Simulation summary

Ti2NbAlC2 [P3m1], neutral Nb vacancy (3-fold site), 48-atom cell, from the pure elements by optB88-vdW (remark: doubtful: it includes the strain energy of another functional's geometry) => defect formation enthalpy ΔH_f 4.6 eV
In₂SbAs [P4̄m2, #115] by r2SCAN => cell parameter a 4.481 Å, length of lattice vector c 6.338 Å
In₃Al₃PAs₅ [Pmm2, #25], neutral As vacancy defect (VAs) (site 5 of 5), 24-atom supercell by PBE+D3 (remark: doubtful) => net spin magnetic moment per cell 0.406 μ_B, largest local magnetic moment (spin contribution) 0.090 μ_B
rock-salt TaC [Fm-3m], neutral H interstitial, 32-atom cell, Ta-rich by PBEsol (remark: doubtful) => defect formation enthalpy ΔH_f 1.9 eV
AlGaN₂ [Pca2₁, #29], (1 0 0) slab, 11.0 Å thick layer by PBE => CBM depth below vacuum 3.6 eV
In5As3Sb2 [R3m], (11-20) surface, 6.6 Å film by PBE+D3(BJ) (remark: doubtful: it includes the strain energy of another functional's geometry) => E_surf 0.6 J/m2
FeSi-type ruthenium monosilicide [P2₁3, #198], P-on-Si substitution (PSi), 1/16 substitution by WC => calculated widest gap in the density of states around E_F 0.244 eV, calculated highest occupied to lowest unoccupied eigenvalue gap 0.000 eV [observed: undoped RuSi (P213): band gap 0.26 eV (electrical transport)]
FeB-type TiSi [Pnma], (001) surface, 12.3 Å film by PBEsol => density of electronic states g(E) within roughly 0.2 eV on either side of the Fermi level 0.755 states/eV per atom
CaF2-type nickel disilicide by PBE => E_form -0.3 eV/atom [observed: formation enthalpy -85.8 kJ/mol, or -0.296 eV/atom]
monoclinic nickel tungstate, (0 0 1) slab, 7.3 Å thick layer by LDA => total magnetic moment per atom 0.3 Bohr magnetons per atom
MgZnSe₂, (112̄0)-oriented slab, t_film ≈ 8 Å, surface ∥ parent {110}_cubic, outermost Se → O by PBEsol => average nearest-neighbor distance ⟨d_NN⟩ 2.177 Å, vertical height h between the lowest and highest atoms 6.043 Å, first-neighbor distance from a substitutional site to the film's host atoms 1.908 Å
MgSnSi₂O₆ [C2/c, #15] by r2SCAN => E_form -2.7 eV/atom
MoWS₂Se₂ [P3m1, #156] by PBE+D3(BJ) => cell parameter a 3.214 Å, length of lattice vector c 12.45 Å
Y₉Sc₂InN₁₂ [C2/m, #12], neutral Sc on the Y site (ScY) (site 2 of 4), supercell size: 24 atoms, reference: pure elements by PET-MAD-S 1.6+D3(BJ) (machine-learned potential) => defect formation enthalpy ΔH_f -0.1 eV
Ta4NbC5, (100) film, about 9 Å thick ({211} on the underlying cubic axes) by PBEsol => density of electronic states g(E) within roughly 0.2 eV on either side of the Fermi level 0.287 states/eV per atom
NbSiAs [P4/nmm, #129], (1 0 0) slab, 8.7 Å thick layer by PBE => workfunction 4.4 eV
GeBi₂Se₂Te₂ [R3m, #160] by rev-vdW-DF2 => E_form -0.2 eV/atom
lithium aluminum selenide (LiAlSe₂) [R3̄m, #166], neutral Se vacancy defect (VSe), 28-atom supercell by PBEsol => calculated widest gap in the density of states around E_F 1.261 eV, calculated highest occupied to lowest unoccupied eigenvalue gap 1.261 eV [observed: undoped LiAlSe2 (Pna21): band gap 3.6 eV (powder, optical band gap)]
InSc₂AlO₆ [Cm, #8] by PBE => E_form -2.8 eV/atom
CaMgH₄ [P2₁/m, #11] by LDA => calculated E_g 2.2 eV
Pb₂SnSe₂Te [I4/mmm, #139], (1 1 0) slab, 9.2 Å thick layer by LDA => ionisation energy 4.3 eV
Al₈C₃N₄ [R3̄m, #166], neutral Al on the C site (AlC) (6-fold site), 45-atom supercell by PBEsol => average outward displacement of the defect's nearest neighbors 0.249 Å, greatest distance moved by any host atom 0.251 Å
Zr, (111) film, about 10 Å thick, with Hf for the outermost Zr by r2SCAN => workfunction 4.5 eV
rock-salt scandium nitride by LDA (VWN) => density of electronic states g(E) within roughly 0.2 eV on either side of the Fermi level 0.029 states/eV per atom
Mg2PCl [P-6m2] by PBEsol (remark: doubtful) => direction-averaged optical dielectric constant 5.303, long-wavelength index of refraction (isotropic average) 2.303
CrB-type calcium monosilicide [Cmcm, #63] by PBEsol => cell volume per atom 23 Å³/atom [observed: volume 24.22 Å³/atom (diffraction)]
InAlN2 [P3m1], (11-20) surface, 5.0 Å film by HSE06@PBE => calculated minimum vertical band gap 1.792 eV [observed: Al0.5In0.5N (alloy, wurtzite, P63mc): optical gap 2.56 eV (film, sputtered on sapphire, degenerate n-type 10^20-10^21 cm-3, Burstein-Moss shifted)]
In2GaP3 [I-4m2], under -1% of biaxial strain in the (001) plane (on the ordered crystal's own axes) by PBEsol => cell parameter a 4.005 Å, length of lattice vector c 17.44 Å
Pb₂SSe [R3̄m, #166], Bi-on-S substitution (BiS), 1/7 substitution by r2SCAN (remark: doubtful: it includes the strain energy of another functional's geometry) => substitution energy E_sub 2.6 eV
In2GaAsP2 [Cc] by PET-OMat-S (machine-learned potential) => bulk modulus B 58 GPa
β-silicon nitride, C-on-N substitution (CN) (site 1 of 2), 1/16 substitution by PBEsol+D3(BJ) (remark: doubtful: it includes the strain energy of another functional's geometry) => substitution energy E_sub 4.0 eV
CoNiGeSi [Pmm2, #25], (1 1 0) slab, 6.7 Å thick layer by LDA => density of electronic states g(E) within roughly 0.2 eV on either side of the Fermi level 0.645 states/eV per atom